DFT results

* Sr₂SbH₂ (I4/mmm, tetragonal): GGA-PBEsol formation energy -0.75 eV/atom
* NaLiCdSe2 (P3m1): HSE06 hybrid DFT calculated band gap 2.06 eV
* NaGaO₂ (R3̄m, rhombohedral): HSE06 hybrid DFT calculated least direct gap 5.23 eV, density 5.06 g/cm³, energy above competing phases 50 meV/atom [observed: NaGaO2 (β-NaFeO2 type, Pna21): density 3.91 g/cm³]
* OsBi₂ (I4/mcm, tetragonal): r2SCAN meta-GGA formation energy 0.61 eV/atom
* Ba₂BiI (R3̄m, rhombohedral): r2SCAN+rVV10 formation energy -1.58 eV/atom
* L11 CoPt (R3̄m, rhombohedral): r2SCAN meta-GGA magnetic moment 1.13 μB/atom [observed: CoPt (P4/mmm): net moment 1.2 μB/atom]
* NbRuSb (F4̄3m, cubic): HSE06+D3 volume 18.5 Å³/atom
* CeCoGe2 (Cmcm): r2SCAN meta-GGA magnetic moment 0.00 μB/atom